First-principles data

AsHg₂I₂ in P1̄, under an applied pressure of 8 GPa by HSE06+D3(BJ) => calculated bandgap 1.1 eV
CaMgO₂ in Pmmn, in the unit cell of MgCdO₂ by SCAN => calculated bandgap 4.9 eV
In2Al3N5 in R-3m by DFT-r2SCAN (remark: without LO-TO splitting) => top zone-centre optical mode 747 cm-1
SrTiPt2In in I-4m2 by DFT-PBEsol => density of states N(E) averaged over approximately EF ± 0.2 eV 1.022 states/eV per atom, Hill-averaged shear modulus GH 21.67 GPa, E_Hill 60.91 GPa, single-crystal elastic constant C11 114.5 GPa, single-crystal elastic constant C12 96.94 GPa, single-crystal elastic constant C13 95.42 GPa
HMgSbSr in P3m1 by DFT-HSE06 => formation energy per atom -0.8 eV/atom
AsAuBa₂ in R3m by DFT-HSE06 (remark: doubtful: it includes the strain energy of another functional's geometry) => formation energy per atom -1.0 eV/atom
CoCu₂S₄Si in Pc by DFT-HSE06 (remark: not the ground state) => mean atomic volume 18 A^3/atom [expt.: CoCu2S4Si (I-42m): volume 17.87 Å³/atom (diffraction)]
Al₂GeO₈Sc₂ in C2/m by DFT-r2SCAN => mean atomic volume 10 A^3/atom
Al₆Sc₂Zr in P6/mmm by PET-OMat-S (machine-learned potential) (remark: without LO-TO splitting) => top zone-centre optical mode 395 cm-1
ordered CaS₀.₅Se₀.₅ in R3̄m by DFT-PBEsol => calculated minimum direct band gap 2.769 eV
ordered Sn₀.₁₂₅Si₀.₃₇₅Ge₀.₅ in R3m by MVS => calculated minimum direct band gap 0.670 eV
N₃YZr₂ in I4/mmm, +0.5% (001) biaxial strain by DFT-r2SCAN (remark: without LO-TO splitting) => top zone-centre optical mode 503 cm-1
AlTi₂W in Fm3̄m by PBEsol+DMFT => largest long-lived d-shell local moment in the paramagnetic state 0.081 μB, instantaneous d-shell moment (maximum over sites) 1.611 μB, quasi-particle mass in units of the bare band mass 1.120
As₂BaZn₂ in P4/mmm by DFT-HSE06 => mean atomic volume 23 A^3/atom [expt.: As2BaZn2 (Pnma): volume 23.19 Å³/atom (diffraction)]
Ni₆SnTa in P4/mmm by MACE-MPA-0 (machine-learned potential) => formation energy per atom -0.3 eV/atom
AlCaPt₂Ti in I4̄m2 by DFT-r2SCAN => resistivity ρ at 300 K 58 μΩ·cm